When tetragonal Zr$_2$PdGa (space group P4/mmm) is calculated with AM05, the formation enthalpy is -0.62 eV atom⁻¹. We ran PBEsol+D3 on orthorhombic AuGa (space group Pnma) and found that its theoretical band gap E$_g$ is 0.00 eV. Experimentally, it has a band gap of 0 eV (a metal, no gap). When a neutral yttrium monovacancy (V$_{Y}$) in hexagonal YNi$_2$Zn$_3$ (space group P6/mmm) (36-atom cell) is calculated with r2SCAN, the average outward breathing displacement of the defect's nearest neighbours is 0.005 angstrom and the max. displacement of host atoms is 0.053 angstrom. When neutral antisite arsenic on the indium sublattice (As$_{In}$) in orthorhombic InGa$_2$As$_3$ (space group Pmm2) (24-atom cell) is calculated with AM05, the total spin magnetic moment of the cell is 0.000 μ_B and the largest on-site spin moment is 0.000 μ_B. We ran SG4 on Ni4AgPdSn8 (space group C2/m) and found that its electronic DOS in a window of about ±0.4 eV centered on the Fermi energy is 0.371 states/eV per atom. When Sn substituting for Bi (site 1 of 2) in LiIrBi2O6 (space group R3) (1 in 8) is calculated with r2SCAN+rVV10+SOC, the electronic DOS in a window of about ±0.4 eV centered on the Fermi energy is 0.329 states/eV per atom. We ran HSE06 on rhombohedral Mg$_3$CdZn$_2$S$_6$ (space group R3m) and found that its theoretical widest DOS gap near the Fermi level E$_F$ is 3.021 eV and its theoretical ε(lowest unoccupied) − ε(highest occupied) is 3.021 eV. We ran r2SCAN on a substitutional Y impurity at the Mn site in full-Heusler MnCo2Ge (1 of 8 replaced) (remark: doubtful: two programs disagree under PBEsol) and found that its substitutional energy is 1.28 eV. When the (100) tetragonal WSi$_2$C$_3$ surface (space group I$\bar{4}$m2) (9.3 Å film) is calculated with PET-OMat-S (machine-learned potential), the γ$_{surf}$ is 1.84 J m⁻². When hexagonal LaB$_8$ (space group P6/mmm) is calculated with WC, the formation enthalpy is 0.59 eV atom⁻¹. We ran MACE-MPA-0 (machine-learned potential) on a neutral Nb vacancy in TaNbO5 (space group C2) (28-atom cell, from the pure elements) and found that its E$_{form}$ is 12.28 eV. When L12 AuCu$_3$ (space group Pm$\bar{3}$m) is calculated with MS-B86bl, the electronic DOS in a window of about ±0.4 eV centered on the Fermi energy is 0.295 states/eV per atom.